{"formula": "hexagonal MoVS2Se2", "sg": "P-6m2", "xc": "PBE+D3(BJ)", "volume [Å³ per atom]": 17.9}
{"formula": "rock salt ZrN", "sg": "Fm-3m", "xc": "r²SCAN", "elastic constant C44 [GPa]": 128.7, "Poisson's ratio (Hill average)": 0.246, "longitudinal speed of sound in a polycrystal [km/s]": 8.127, "transverse speed of sound in a polycrystal [km/s]": 4.714, "elastic Debye temperature [K]": 679.0, "experiment": "C44 = 138 GPa (295 K, neutron scattering), Poisson's ratio = 0.25, Debye temperature = 515 K (calorimetric, heat capacity)"}
{"formula": "monoclinic Hf5Nb3N8", "sg": "P2/m", "xc": "PET-OMAD-S (machine-learned potential)", "volume [Å³ per atom]": 11.1}
{"formula": "monoclinic ZrTa2Mo", "sg": "P2/m", "case": "under 10 GPa", "xc": "LDA", "density of states within about 0.2 eV of the Fermi level [states/eV per atom]": 1.137, "mean Fermi velocity [10⁵ m/s]": 3.764}
{"formula": "trigonal BeZnO2", "sg": "P3m1", "case": "-0.75% biaxial strain parallel to (0001)", "xc": "WC", "theoretical band gap [eV]": 2.05}
{"formula": "monoclinic SiO2", "sg": "C2/c", "case": "[001] axis strained uniaxially by +0.8%", "xc": "PBEsol", "remark": "doubtful", "hole mass (harmonic mean over directions) [m_e]": 2.376}
{"formula": "ferroelectric LiNbO3", "xc": "PBEsol", "remark": "without LO-TO splitting", "highest zone-center phonon frequency [cm⁻¹]": 877, "experiment": "LiNbO3 (R-3): highest zone-centre phonon = 738 cm⁻¹ (powder, Raman scattering)"}
{"formula": "monoclinic Al2Ga2P3As", "sg": "Pm", "case": "[100] axis strained uniaxially by +0.8%", "xc": "LDA", "theoretical smallest direct gap [eV]": 1.325}
{"formula": "cubic LiPdIn2", "sg": "Fm-3m", "xc": "PBEsol", "remark": "without LO-TO splitting", "highest zone-center phonon frequency [cm⁻¹]": 314}
{"formula": "orthorhombic Cr2RhB2", "sg": "Pnnm", "xc": "PBE", "net magnetic moment [μB per atom]": 0.00}
{"formula": "Cd2BiBr", "sg": "P3m1", "xc": "PBE+D3(BJ)", "remark": "doubtful: it includes the strain energy of another functional's geometry", "formation energy [eV per atom]": -0.17}
{"formula": "GaAlN2", "sg": "R3m", "case": "+3% biaxial strain in the (0001) plane", "xc": "GW (G₀W₀@PBE)", "theoretical smallest direct gap [eV]": 3.364}
{"formula": "monoclinic LaMnTeO6", "sg": "Cc", "xc": "PBE+U", "largest spin moment on one atom [μB]": 3.860}
{"formula": "WPO5", "sg": "Pnma", "case": "+1% uniaxial strain along [010]", "xc": "PET-OMAD-S (machine-learned potential)", "volume [Å³ per atom]": 14.2, "experiment": "unstrained WPO5 (Pna21): volume = 13.67 Å³/atom (diffraction)"}
{"formula": "monoclinic ordered CdS0.8Se0.2", "sg": "Cm", "case": "+1% biaxial strain parallel to (010)", "xc": "Stillinger-Weber (force field)", "volume [Å³ per atom]": 25.8}
{"formula": "orthorhombic Ca2GaSn", "sg": "Amm2", "xc": "PBEsol", "volume [Å³ per atom]": 27.5}
{"formula": "rhombohedral InGa4Al3Sb8", "sg": "R3m", "xc": "PET-MAD-S 1.6 (machine-learned potential)", "formation energy [eV per atom]": -0.24}
{"formula": "NbWTe4", "case": "sheet, +1.5% biaxial strain in its plane", "xc": "PBE", "density of states within about 0.2 eV of the Fermi level [states/eV per atom]": 0.679, "energy relative to the unstrained cell [meV/atom]": 3.981, "mean in-plane stress, positive in tension [N/m]": 1.091}
{"formula": "tetragonal Fe3PtCo4", "sg": "P4/mmm", "xc": "EAM (force field)", "bulk modulus [GPa]": 216}
{"formula": "rock salt VN", "sg": "Fm-3m", "xc": "r²SCAN", "density [g/cm³]": 6.234, "mean distance to the nearest neighbour [Å]": 2.053, "lattice constant a [Å]": 4.106, "mean distance from the V site to its 6 nearest neighbours [Å]": 2.053, "experiment": "density = 6.04 g/cm³ (rocksalt, X-ray density), a = 4.14 Å (cF8)"}
{"formula": "rhombohedral Ba2LaTaO6", "sg": "R-3", "case": "+1.5% biaxial strain parallel to (0001)", "xc": "PBE", "remark": "without LO-TO splitting", "highest zone-center phonon frequency [cm⁻¹]": 732}
{"formula": "2H-WSe2", "sg": "P63/mmc", "case": "-2.4% biaxial strain in the (0001) plane", "xc": "optB88-vdW", "energy relative to the unstrained cell [meV/atom]": 17.40, "mean in-plane stress, positive in tension [GPa]": -5.621}
{"formula": "Ba2SrO3", "sg": "P-3m1", "case": "at 2 GPa", "xc": "HSE06@PBE", "theoretical band gap [eV]": 3.90}
{"formula": "Li4Rh2HgPb", "sg": "R3m", "xc": "PBE", "volume [Å³ per atom]": 16.2}